Simulation summary

| compound | symmetry | case | functional | calculated VBM–CBM gap [eV] | expt. |
|---|---|---|---|---|---|
| monoclinic FeNbSe4 | P2/m | lattice parameters set to FeNbS4 values | rev-vdW-DF2 | 0.00 | - |
| K2Hg3Ge2S8 | C2 | +3% uniaxial strain along [100] | LAK | 1.97 | unstrained K2Hg3Ge2S8 (C2): band gap 2.7 eV |
| orthorhombic zinc germanium dinitride | - | - | PW91 | 1.68 | band gap 3.3 eV (approximate value) |
| monoclinic SnPbCd2Zn4Te8 | Pm | -1.2% equibiaxial strain in (010) | HSE06@PBE | 1.35 | - |
| bcc elemental cadmium | - | - | PW91 | 0.00 | Cd (P63/mmc): band gap 0 eV (a metal, no gap) |
| Ge2SSe | Pmn21 | - | rVV10 | 1.00 | Ge2SSe (alloy, Pnma): band gap 1.38 eV (polarised absorption and photoreflectance) |
| trigonal Ga2PAs | P3m1 | (0001) plane strained biaxially by +3%, remaining dimensions unchanged | PBE0@PBE | 1.84 | unstrained Ga2PAs (alloy, F-43m): band gap 2.0 eV (300 K) |
| trigonal Mo4SSe5Te2 | P3m1 | P3m1-type order, 15% pairs of dissimilar atoms | PBE0@PBE | 1.45 | - |
| TaNb2Te6 | - | nanosheet | DFT (PBE) | 0.00 | - |
| rhombohedral IrCu | R-3m | atoms initially in the CuPt-type arrangement | RPBE | 0.00 | - |
| wurtzite magnesium telluride | P63mc | - | PBE0@PBE | 3.82 | band gap 3.49 eV (β, wurtzite, direct) |
| wurtzite indium monophosphide | P63mc | - | GW (G₀W₀@PBE) | 1.06 | InP (P63mc): band gap 1.42 eV (nanostructure, 300 K, photoluminescence) |
| InGaN2 | P3m1 | - | GW (G₀W₀@PBE) | 0.53 | In0.5Ga0.5N (alloy, wurtzite, P63mc): band gap 1.75 eV (film, 295 K, optical absorption) |
| orthorhombic AgCuAu2Sn2 | Immm | +2% equibiaxial strain in (010) | DFT (PBEsol) | 0.00 | - |
| trigonal Ba3Ga3Si2TaO14 | P321 | - | HSE06@PBE | 5.77 | - |
| tetragonal scandium orthoaluminate | I4/mcm | lattice parameters set to YAlO3 values | revPBE | 2.47 | - |